Within LDA, the (100) face of BeCdSe2 (beryllium cadmium selenide) (Pmn21) (11.7 Å film) is found to have a conduction band minimum below the vacuum level of 4.17 eV. Mo2GaB (P63/mmc) was studied in PBEsol, where its E_f equals -0.28 eV atom⁻¹. Cu8GaSi2 (copper gallium silicide) (Immm) was studied in r2SCAN, where its volume equals 12.3 A^3/atom. Within HISS, the (101) face of Ti-Ru-Al compound TiRu3Al2 (P4/mmm) (11.4 Å film) is found to have a workfunction of 4.13 eV. Within r2SCAN, the (110) surface of BaSr3Cu2 (C2/m) (12.5 Å film) is found to have a workfunction of 2.55 eV. Within optPBE-vdW, a substitutional thallium impurity at the indium site (Tl_In) (site 2 of 2) in Mg-Rh-In compound Mg12RhIn3 (P4/mmm) (1 in 6) is found to have a density of states N(E) averaged over approximately EF ± 0.4 eV of 0.439 states/eV per atom. Within MACE-MPA-0 (machine-learned potential), As substituting for Sb (site 2 of 4) in In3Al2PSb4 (R3m) (1 in 16) is found to have a substitution energy of -0.35 eV. The (110) face of ZrTiO4 (zirconium titanium oxide) (I41md) (7.1 Å film) was studied in HSE06, where its calculated minimum direct energy gap equals 4.317 eV. Experiment gives bulk ZrTiO4 (alloy, Pbcn) a band gap of 3.65 eV (diffuse reflectance at room temperature). Within HSE06, SrTiO3 (strontium titanium oxide) (R-3) is found to have an a-axis length of 5.360 Å, a cell length c of 15.87 Å, a crystal density of 4.630 g/cm³, an avg. NN distance rNN of 1.993 Å and a shortest interatomic contact of 1.887 Å. Experimentally, SrTiO3 (Pm-3m) has a density of 5.1 g/cm³ (synthetic, specific gravity). The (100) face of La-Ir compound La3Ir (Pnma) (11.0 Å film) was studied in r2SCAN, where its avg. NN distance rNN equals 2.813 Å, its film thickness (nucleus to nucleus) equals 10.10 Å and its shortest interatomic contact equals 2.607 Å. NbCo2Te3 (niobium cobalt telluride) (P21/m) was studied in r²SCAN+rVV10, where its E_f equals -0.29 eV atom⁻¹. Ba2SrCaTe4 (barium strontium calcium telluride) (P2/m) was studied in r²SCAN+rVV10 (remark: doubtful: it includes the strain energy of another functional's geometry), where its enthalpy of mixing ΔH_mix from the R-3m end members BaSrTe2 and BaCaTe2 equals 5.128 meV/atom. Within PET-OMat-S (machine-learned potential), Mo4CoGaSe5S3 (Cm) is found to have a volume of 19.3 A^3/atom. Within optB88-vdW, the Zr-Au-Ag compound Zr2AuAg (I4/mmm) is found to have a density of states N(E) averaged over approximately EF ± 0.2 eV of 1.049 states/eV per atom and a Fermi velocity averaged over the Fermi surface of 4.973 10⁵ m/s. Within AM05, the (100) surface of BaSrPtO3 (C2/m) (12.9 Å film) is found to have a conduction band minimum below the vacuum level of 1.31 eV. A substitutional bismuth impurity at the tellurium site (Bi_Te) (site 4 of 4) in HfSnS2Te2 (P3m1) (1 in 12) was studied in rVV10, where its density of states N(E) averaged over approximately EF ± 0.4 eV equals 0.411 states/eV per atom. the Fe-Co-Ga compound FeCo3Ga2 (P4/mmm) was studied in PBEsol+DMFT, where its largest long-lived d-shell local moment in the paramagnetic state equals 2.575 μ_B and its largest equal-time local magnetic moment of any d shell equals 2.785 μ_B. The (001) face of Gd2CoAl4Ge2 (gadolinium cobalt aluminum germanide) (I4/mmm) (9.7 Å film) was studied in HSE06, where its workfunction equals 2.55 eV. Within PBEsol, the (101) face of Mn-Ni compound Mn3Ni2 (P4/mmm) (10.8 Å film) (remark: doubtful) is found to have a net magnetic moment μ of 1.84 μB per atom. A neutral strontium monovacancy (V_Sr) in Sr3Ga3Ge2TaO14 (P321) (46-atom cell, from the pure elements) was studied in r2SCAN, where its defect formation enthalpy ΔHf equals 11.30 eV. A 2D sheet of Bi2Se2Te (R3m) (1 layer) was studied in evGW0@PBEsol, where its calculated minimum direct energy gap equals 1.862 eV. When bulk Bi2Se2Te (alloy, R-3m) is measured, the band gap is 0.25 eV (ARPES at 10-80 K). Within BEEF-vdW, the (11-20) face of Co-Pd-Ni compound Co4PdNi (P-6m2) (7.6 Å film) is found to have a workfunction of 4.69 eV. Within rev-vdW-DF2, a 2D sheet of BiSeBr (P63mc) (2 layers) (remark: doubtful) is found to have an ionization potential of 6.68 eV. A neutral nickel monovacancy (V_Ni) in CoNiGe4 (cobalt nickel germanide) (Fmmm) (24-atom cell, from the pure elements) was studied in PBEsol, where its defect formation enthalpy ΔHf equals 0.96 eV. Within HSE12s, FrYPo2 (P63/mmc) is found to have a calculated widest gap in the density of states around EF of 1.760 eV and a calculated HOMO-LUMO energy gap ΔEHL of 1.760 eV. The (11-20) face of VWTaC3 (vanadium tungsten tantalum carbide) (P3m1) (9.2 Å film) was studied in HSE06, where its workfunction equals 4.09 eV. Within PBEsol+DMFT, a substitutional ruthenium impurity at the rhodium site (Ru_Rh) in SrRh2O6 (strontium rhodium oxide) (P-31m) (1 in 6) is found to have a largest long-lived d-shell local moment in the paramagnetic state of 0.552 μ_B and a largest equal-time local magnetic moment of any d shell of 1.799 μ_B. Neutral calcium on the magnesium site (Ca_Mg) (site 4 of 5) in Ca-Mg-Zr compound CaMg14Zr (P4/mmm) (32-atom cell) was studied in r2SCAN, where its mean outward displacement of first-shell atoms from the defect site equals 0.076 Å and its max. displacement of host atoms equals 0.111 Å. the Cr-Ni compound CrNi5 (P4/mmm) was studied in MEAM (force field), where its volume equals 11.1 A^3/atom. A slab model of the (100) surface of Ba-Ca-Mg compound Ba6CaMg (about 10 Å thick ({110} on the underlying tetragonal axes), with Li for the outermost Ca) was studied in PBEsol, where its avg. NN distance rNN equals 3.821 Å, its vertical height h between the lowest and highest atoms equals 6.523 Å and its separation between a replacement atom and the closest atom in the rest of the thin film equals 3.665 Å. Mn2VCo6Ge3 (manganese vanadium cobalt germanide) (Immm) was studied in SevenNet-0 (machine-learned potential) (remark: doubtful: the reference from which the result counts may be unsound), where its enthalpy of mixing ΔH_mix from the Fm-3m end members MnCo2Ge and VCo2Ge equals -4.165 meV/atom. The (110) surface of Ca2Zn3Ge (Pmc21) (7.6 Å film) was studied in LDA, where its workfunction equals 3.77 eV.